crystal  space group  method  volume per atom [Å^3/atom]  measured
Cu3SbSe4  P-43m  r²SCAN  22.6  Cu3SbSe4 (I-42m): volume 22.59 Å³/atom (diffraction)
AgF9Mg2Tl3  C2/m  r²SCAN  14.5  -
fcc Sc  -  r²SCAN  25.5  volume 23.41 Å³/atom (diffraction)
Y8CP3S4  R-3m  r²SCAN  21.4  -